First-principles data

SG4 run on Al₂Zr₂Si₂C₅ in R3̄m, Ga incorporated on the Al sublattice (Ga_Al), 12.5% Ga-doped (remark: doubtful: differences from other cells or methods may come from unequal k-meshes, smearings or other settings) finished: density of states N(E) averaged over approximately E_F ± 0.4 eV = 0.138 states/eV per atom
HSE run on Mg2Cu3P in P63/mmc, (10-10) surface, 12.9 Å film finished: work function φ = 3.71 eV
GGA-PBEsol run on Y3GeTe2 in Immm finished: Debye temperature derived from elastic moduli = 283.3 K
GGA-PBEsol run on Cu3AsSe4 in P-43m finished: ν_VRH = 0.370
MS1 run on In₈Te₃Se₂S₃ in Cm finished: density of states N(E) averaged over approximately E_F ± 0.4 eV = 0.367 states/eV per atom
r2SCAN+rVV10 run on HfPt2S3Se3 in Cm, sheet, 3 layers (remark: doubtful) finished: IP = 5.75 eV
vdW-DF-cx run on AlInPSb in P222₁, As incorporated on the Sb sublattice (As_Sb), substitution level 1/8 finished: calculated largest eigenvalue gap in the neighborhood of the Fermi level = 0.389 eV, calculated gap between the highest occupied and lowest unoccupied levels = 0.389 eV
r2SCAN+SOC run on Nb2VSi2 in P4/mbm finished: density of states N(E) averaged over approximately E_F ± 0.2 eV = 0.674 states/eV per atom
r2SCAN+D3(BJ)-ATM+SOC run on GaKH₂ (001) surface in Cmcm, d_slab = 13.5 Å finished: IP = 2.84 eV
PET-OMat-S (machine-learned potential) run on RuAsSe in P21 finished: lowest zone-center optical phonon frequency (negative if imaginary) = 107.2 1/cm
HISS run on Co₃Ti₂Si (101̄0) surface in P6₃/mmc, d_slab = 4.1 Å finished: density of states N(E) averaged over approximately E_F ± 0.2 eV = 0.480 states/eV per atom
HSE12 run on HfTi5In6 in Immm, (001) surface, 19.0 Å film finished: density of states N(E) averaged over approximately E_F ± 0.2 eV = 0.565 states/eV per atom
TM run on SrZn2P2 in I4/mmm, (100) surface, 11.7 Å film (remark: doubtful: it includes the strain energy of another functional's geometry) finished: surface energy γ = 1.08 J/m2
GGA-PBEsol run on Ga₂Nb₃Ti in Cmmm finished: average volume per atom = 16.2 Å^3/atom
AM05 run on PtPdRb₂O₄ in Pm finished: density of states N(E) averaged over approximately E_F ± 0.4 eV = 0.710 states/eV per atom
HSEsol run on PbLa₂I₂ in R3̄m, atomically thin sheet, N = 2 layers finished: conduction band minimum below the vacuum level = 4.07 eV
GGA-PBEsol run on cubic antiperovskite Sr₃NSb finished: B_0 = 50 GPa
OFR2 run on Zn₃BeSe₄ in P4̄3m finished: average volume per atom = 21.0 Å^3/atom
WC run on CoAgRb₂Cl₆ (101̄0) surface in P3̄m1, d_slab = 5.9 Å finished: conduction band minimum below the vacuum level = 3.81 eV
HSE run on AlVO₃ (010) surface in P2₁/m, d_slab = 12.2 Å (remark: not the ground state) finished: largest on-site spin moment = 1.678 μ_B
r2SCAN+D4 run on Cs5AgO2Te in P4/mmm, neutral Te-on-Ag antisite, 36-atom cell finished: total spin magnetic moment of the cell = 1 μ_B, largest on-site spin moment = 0.250 μ_B
r²SCAN run on TiLaSb₂ (101) surface in P4/nmm, d_slab = 11.9 Å finished: calculated band-gap energy = 0.00 eV
GGA-PBEsol run on GaZn₄Ca₅ in P4/mmm finished: density of states N(E) averaged over approximately E_F ± 0.2 eV = 0.629 states/eV per atom
r²SCAN run on NpNa₃O₄ in Fmmm, F incorporated on the O sublattice (F_O) (site 2 of 3), substitution level 1/16 finished: total spin magnetic moment of the cell = 9 μ_B, largest on-site spin moment = 2.641 μ_B
r²SCAN run on SrCa5Zn6 in Cmmm, (010) surface, 7.8 Å film finished: surface energy γ = 0.77 J/m2
HSE run on indium orthovanadate (InVO₄) in Cmcm, Zn incorporated on the vanadium sublattice (Zn_V), substitution level 1/6 finished: calculated largest eigenvalue gap in the neighborhood of the Fermi level = 1.710 eV, calculated gap between the highest occupied and lowest unoccupied levels = 0.977 eV, total spin magnetic moment of the cell = 3 μ_B, largest on-site spin moment = 0.893 μ_B
WC run on rhombohedral barium titanium oxide, Cd incorporated on the Ti sublattice (Cd_Ti), substitution level 1/7 (remark: doubtful: it includes the strain energy of another functional's geometry) finished: energy of substitution = 9.50 eV
HSE06+D3(BJ) run on PbMn2Br6 in C2/m, sheet, 2 layers finished: electron effective mass m* = 2.27 m₀
HSE run on Ca3Pt8In in Cm, Sc substituting for Ca (next to 4 Ca and 12 Pt), 1 in 9 finished: density of states N(E) averaged over approximately E_F ± 0.4 eV = 0.388 states/eV per atom
PET-OMAD-S (machine-learned potential) run on OI-hafnium dioxide finished: average volume per atom = 10.8 Å^3/atom [observed: volume = 11.04 Å³/atom (diffraction)]
MACE-MPA-0 (machine-learned potential) run on LuCaNaH₆ in P6̄, neutral missing H atom (v_H) (10-fold site), relative to the pure elements, supercell of 27 atoms finished: E_form = 1.23 eV
DFT-LDA run on Mo₂TiS₆ in Cm, atomically thin sheet, 1-layer finished: calculated band-gap energy = 0.20 eV